ordered scheelite-type Bi<sub>3</sub>FeMo<sub>2</sub>O<sub>12</sub>, geometry optimized at the r²SCAN-D4 level
functional: hybrid DFT (HSE06)
remark: on the structure from r²SCAN+D4, of the electrons alone, at long wavelengths
real part of the refractive index: 2.27
n<sub>max</sub> − n<sub>min</sub>: 0.0962

α-BiB<sub>3</sub>O<sub>6</sub>
functional: hybrid DFT (HSE06)
formation energy from the elements: -2.21 eV atom⁻¹

monoclinic TlGaSe2 in C2/c
functional: DFT (PBE)
remark: it relaxed far from the starting structure
calculated E<sub>g</sub> (direct): 1.38 eV

SrFe<sub>2</sub>As<sub>2</sub> in I4/mmm, No. 139
functional: HSEsol
calculated band gap E<sub>g</sub>: 0.18 eV

C14 TiCr<sub>2</sub>
functional: OFR2
volume: 13.1 Å^3/atom
observed: volume = 14.05 Å³/atom (diffraction)

rhombohedral Sb
functional: r2SCAN+D4
isotropic modulus of rigidity: 27.9 GPa
isotropic Young's modulus: 67.5 GPa
ν<sub>iso</sub>: 0.207
elastic stiffness constant C<sub>11</sub>: 102 GPa
elastic stiffness constant C<sub>12</sub>: 25.4 GPa
elastic stiffness constant C<sub>13</sub>: 21.9 GPa
observed: shear modulus = 20 GPa (trigonal), Young's modulus = 77.9 GPa (298 K), Poisson's ratio = 0.33 (293 K), C11 = 101.3 GPa (single crystal, 295 K), C12 = 31.4 GPa (trigonal, single crystal, 298 K), C13 = 26.1 GPa (trigonal, single crystal, 298 K, adiabatic)

rock-salt NaF
functional: AM05
remark: without LO-TO splitting
highest phonon wavenumber at q = 0 (without LO–TO splitting): 225 1/cm
observed: highest zone-centre phonon = 250.5 cm⁻¹

NaSmP<sub>2</sub>S<sub>6</sub> in P2<sub>1</sub>/c, No. 14
functional: B3LYP
formation energy from the elements: -1.04 eV atom⁻¹

IrSb<sub>3</sub> in Im-3, No. 204
functional: DFT-LDA
longitudinal sound velocity: 4.64 km/s
shear wave velocity: 2.66 km/s
Θ<sub>D</sub>: 302 K
observed: longitudinal speed of sound = 4.675 km/s (skutterudite, 298 K, ultrasonic), transverse speed of sound = 2717 m/s (skutterudite, 298 K, ultrasonic), Debye temperature = 303 K (skutterudite)

SnNb2O6 in C2/c
functional: DFT (PBEsol)
lattice parameter a: 17.121 Å
b: 4.872 Å
lattice parameter c: 5.567 Å
β: 91.50 °
observed: SnNb2O6 (C2/c): a = 17.12 Å (film, 20 nm, X-ray diffraction, on the paper's own axes)

CuHg(SeO<sub>3</sub>)<sub>2</sub> in P2<sub>1</sub>/c, No. 14
functional: B3LYP
remark: it relaxed far from the starting structure; in its own antiferromagnetic order
total magnetic moment per atom: 0.00 μB per atom

BiPS<sub>4</sub> in Ibca, No. 73
functional: DFT-LDA
formation energy from the elements: -0.34 eV atom⁻¹